Simulation summary

## SnSSe in No. 164
LDA results
calculated maximum gap around the Fermi energy: 0.631 eV
calculated energy gap between occupied and unoccupied states: 0.631 eV
measured: SnSSe (alloy, P-3m1): band gap 1.59 eV (nanostructure, diffuse reflectance)